formula & space group & theory & V/N [Å^3/atom] & measured \\
\hline
SrCu2Sb2 & P-3m1 & DFT (r2SCAN) & 24.7 & - \\
Lu3Co3Bi4 & I-43d & DFT (PBE) & 22.3 & - \\
Sr2CaMoO6 & Fm-3m & DFT (PBE) & 14.4 & Sr2CaMoO6 (P21/c): volume 13.79 Å³/atom (diffraction) \\
barium iron molybdate (Ba2FeMoO6) & P4/mmm & DFT (PBEsol) & 13.0 & Ba2FeMoO6 (Fm-3m): volume 13.13 Å³/atom (diffraction) \\